First-principles data

When the (001) surface plane of rock-salt HfC [Fm$\bar{3}$m] (film thickness 9.3 Å) is calculated with PBE, the work function is 4.00 eV. Experiment gives HfC (Fm-3m) a work function of 3.47 eV (298 K).
When the (100) surface plane of PtNi$_3$ [C2/m] (film thickness 8.5 Å) is calculated with PET-OMat-S (machine-learned potential), the surface formation energy is 1.85 J m⁻².
We ran PBEsol on the (11-20) surface of GaVC2 [R3m] (6.6 Å film) and found that its surface formation energy is 1.98 J m⁻².
We ran r2SCAN on a neutral missing Cl atom (v$_{\mathrm{Cl}}$) (site 1 of 2) in CsRbNi$_2$Cl$_6$ [P$\bar{6}$m2] (30-atom host supercell, chemical potentials taken from the elemental phases) and found that its formation energy E$_f$ is 2.70 eV.
We ran PBE0@PBE on an atomically thin sheet of SnGeBi$_4$Te$_8$ [C2/m] (1-layer) and found that its theoretical VBM–CBM gap is 1.61 eV.
When HfZr$_2$CN$_2$ [P$\bar{3}$m1] is calculated with PBEsol, the formation enthalpy is -1.66 eV/atom.
When an atomically thin sheet of Sb$_2$Se$_3$ [Pnma] (2 ML) is calculated with PBEsol+D3(BJ), the theoretical smallest direct gap is 0.886 eV. In the lab, bulk Sb2Se3 (Pnma) shows a smallest direct gap of 1.22 eV.
When a neutral Li antisite on the Bi site (Li$_{\mathrm{Bi}}$) in LiBiSe$_2$ [R$\bar{3}$m] (28-atom host supercell, chemical potentials taken from the elemental phases) is calculated with PBE, the formation energy E$_f$ is 0.27 eV.
We ran PBEsol on CsTeO$_4$ [I4$_1$/amd] and found that its crystal density is 4.144 g/cm3, its mean NN distance is 2.035 Å, its lattice parameter a is 5.925 Å, its unit-cell parameter c is 14.81 Å and its average distance between Te and its 4 nearest neighbours is 1.838 Å.
When the (100) surface plane of TiSi [Cmmm] (film thickness 3.6 Å) is calculated with LDA, the D(E) averaged from about 0.2 eV below to about 0.2 eV above E$_F$ is 1.459 states/eV per atom.
When Ti$_4$PtAl$_7$ [Pmmm] is calculated with PBE, the lattice parameter a is 3.910 Å, the lattice constant b is 3.960 Å and the unit-cell parameter c is 12.24 Å.
We ran PBEsol on a neutral Ge vacancy (site 1 of 3) in Ge5C [I-4m2] (30-atom cell) and found that its mean outward relaxation of the nearest neighbours around the defect is -0.448 Å and its maximum change in position of a host atom is 0.526 Å.
When a neutral missing Tl atom (v$_{\mathrm{Tl}}$) in a sheet of Tl$_2$O (simulation box of 36 atoms) is calculated with PBEsol, the work function is 4.80 eV.
We ran LDA+SOC on TaMoS$_4$ [P$\bar{6}$m2] (-1% biaxial strain in the (0001) plane) (remark: doubtful) and found that its D(E) averaged from about 0.4 eV below to about 0.4 eV above E$_F$ is 0.327 states/eV per atom.
We ran r2SCAN+D3(BJ) on a neutral Te vacancy in TaMoS3Te [P3m1] (24-atom cell) (remark: doubtful) and found that its D(E) averaged from about 0.4 eV below to about 0.4 eV above E$_F$ is 0.430 states/eV per atom.
We ran PBE+D3(BJ) on an atomically thin sheet of Sn$_2$S$_3$Se [Pmc2$_1$] (1-layer) and found that its energy of cleavage is 0.33 J m⁻².
We ran PBEsol+D3 on an atomically thin sheet of Mg$_2$SnBr$_6$ [C2/m] (1-layer) and found that its VBM depth below vacuum is 6.34 eV.
We ran PBE on the (0001) surface plane of NaMo$_3$S$_3$ [P6$_3$/m] (film thickness 4.4 Å) and found that its mean NN distance is 2.523 Å, its distance between the top and bottom atomic planes of the slab is 2.147 Å and its minimum distance between any two atoms is 2.434 Å.
We ran PBEsol on the (100) surface plane of AgCuIn$_4$ [I422] (film thickness 13.5 Å) (remark: doubtful) and found that its D(E) averaged from about 0.2 eV below to about 0.2 eV above E$_F$ is 0.416 states/eV per atom.
We ran r2SCAN+D4 on an atomically thin sheet of In$_4$Se$_3$S [Cm] (2 ML) (remark: doubtful) and found that its electron affinity χ is 4.45 eV.
When Ba2RuSnO6 [Fm-3m] is calculated with MACE-MPA-0 (machine-learned potential), the mean atomic volume is 14.2 Å^3/atom.
When KH$_2$P [P2$_1$/m] is calculated with MACE-MPA-0+D3(BJ) (machine-learned potential), the mean atomic volume is 18.0 Å^3/atom.
We ran PBE on the (0001) surface plane of ilmenite CdSnO$_3$ (film thickness 4.9 Å) and found that its VBM depth below vacuum is 5.90 eV.
We ran LDA on an atomically thin sheet of MgSnIBr$_5$ (remark: doubtful) and found that its electron affinity χ is 5.50 eV.
When SnPbGeSiO$_8$ [P2] is calculated with PBE0@PBE, the theoretical VBM–CBM gap is 3.22 eV.
When a sheet of Ge2SSe [P21/m] (2 layers) is calculated with LDA, the electron affinity χ is 3.74 eV.
When HfZr$_2$N$_3$ [I4/mmm] is calculated with PBE (remark: without LO-TO splitting), the top zone-centre optical mode is 496 1/cm.
When LiFeF$_4$ [Cmmm] is calculated with PBE (remark: not the ground state), the Debye temperature derived from elastic moduli is 436.7 K.
We ran PBEsol on the (010) surface plane of sinoite (Si$_2$N$_2$O) (film thickness 11.1 Å) and found that its electron affinity χ is 3.10 eV.
When 2H-SiC [P6$_3$mc] is calculated with PET-OMAD-S (machine-learned potential), the mean atomic volume is 10.4 Å^3/atom. When it is measured, the volume is 10.34 Å³/atom (diffraction).
We ran SevenNet-0 (machine-learned potential) on the (001) surface plane of CoNiSi$_2$ [P2$_1$] (film thickness 13.3 Å) and found that its surface formation energy is 0.91 J m⁻².
We ran LDA on the (001) surface plane of B11 ZrAg (film thickness 19.6 Å) and found that its theoretical VBM–CBM gap is 0.00 eV.